Zn4STe3 (space group R3m) by PET-OMat-S (machine-learned potential) -> cell volume per atom 27.2 A^3/atom
MgAuZn₂Se₄ (space group I4̄2m), (001) biaxial strain, ε = -1.2% by PET-OMAD-S (machine-learned potential) -> cell volume per atom 23.5 A^3/atom
Mg₂Sc₂Cu₃Zn (space group P4̄m2) by r²SCAN -> cell volume per atom 16.3 A^3/atom
PbCdSn2Se4 (space group P2/m), -0.8% biaxial strain in the (001) plane by r²SCAN -> cell volume per atom 26.6 A^3/atom
SrRhP (space group P6̄m2) by HISS -> cell volume per atom 21.3 A^3/atom
Ni₂Co₃Pd (space group P6̄m2), (112̄0) biaxial strain, ε = -1.5% by r2SCAN+rVV10 -> cell volume per atom 11.2 A^3/atom
trirutile ZnTa₂O₆, -3% [001] uniaxial strain by MACE-MPA-0 (machine-learned potential) -> cell volume per atom 11.8 A^3/atom; vs lab value: unstrained ZnTa2O6 (Pbcn): volume = 11.32 Å³/atom (diffraction)
YSAt (space group P2₁/m) by LDA -> cell volume per atom 33.2 A^3/atom
FrKBrCl (space group P2/m) by mBEEF -> cell volume per atom 41.5 A^3/atom
CaOCl (space group C2/m) by rVV10 -> cell volume per atom 19.5 A^3/atom
Na₆Al₂As₃P (space group Cm) by vdW-DF-C09 -> cell volume per atom 23.3 A^3/atom
ZrSi₂O₆ (space group C2/m) by MACE-MPA-0 (machine-learned potential) -> cell volume per atom 10.0 A^3/atom
Ga₅P₂As₂Sb (space group R3m), (101̄0) biaxial strain, ε = +1% by r²SCAN -> cell volume per atom 23.2 A^3/atom
Ag₅Pt (space group Pmmm) by MACE-MPA-0 (machine-learned potential) -> cell volume per atom 17.5 A^3/atom
BaSrCa₂Sb₂O (space group I4mm) by SevenNet-0 (machine-learned potential) -> cell volume per atom 29.9 A^3/atom
Cd₂ZnO₃ (space group Cc), at a pressure of 5 GPa by BEEF-vdW -> cell volume per atom 14.9 A^3/atom
stannite Cu₂ZnGeS₄ (space group I4̄2m) by HSE06 -> cell volume per atom 18.9 A^3/atom
NiSi2 (space group Fm-3m) by PBEsol -> cell volume per atom 13.0 A^3/atom; vs lab value: volume = 13.17 Å³/atom (diffraction)
BeCu2GeTe2Se2 (space group C2) by r²SCAN -> cell volume per atom 22.9 A^3/atom
Cs₂Cd₂SPo₂ (space group C2/m) by HSE06 -> cell volume per atom 40.2 A^3/atom
ZrOsGa (space group P6̄2m) by HSE06 -> cell volume per atom 16.3 A^3/atom
Hf₂ZrTiN₄ (space group P4mm) by PET-OMat-S (machine-learned potential) -> cell volume per atom 11.4 A^3/atom
Y₂AuCu (space group Amm2) by PBEsol -> cell volume per atom 22.0 A^3/atom
Zn4HgSTe4 (space group R3m) by MACE-MPA-0 (machine-learned potential) -> cell volume per atom 29.3 A^3/atom
ScTiIrGa (space group P4mm) by LDA -> cell volume per atom 15.8 A^3/atom
Hf₃TiRh₄Bi₄ (space group P4̄3m) by PET-OMat-S (machine-learned potential) -> cell volume per atom 21.8 A^3/atom
rock-salt SrO (space group Fm-3m), -0.8% biaxial strain in the (001) plane by r²SCAN -> cell volume per atom 17.0 A^3/atom; vs lab value: unstrained SrO (Fm-3m): volume = 14.99 Å³/atom (diffraction)
Li₂InGaSe₄ (space group I4̄) by r²SCAN -> cell volume per atom 24.8 A^3/atom
Zr2Al (space group I4/mcm), +4.5% uniaxial strain along [100] by PBEsol -> cell volume per atom 20.6 A^3/atom
InBrI2 (space group Cm) by PET-OMAD-S+D3(BJ) (machine-learned potential) -> cell volume per atom 36.3 A^3/atom
ScIn₂AlN₄ (space group R3̄m), (0001) biaxial strain, ε = +3.6% by PET-OMat-S (machine-learned potential) -> cell volume per atom 12.2 A^3/atom
CdZrO₃ (space group Pnma) by r²SCAN -> cell volume per atom 12.6 A^3/atom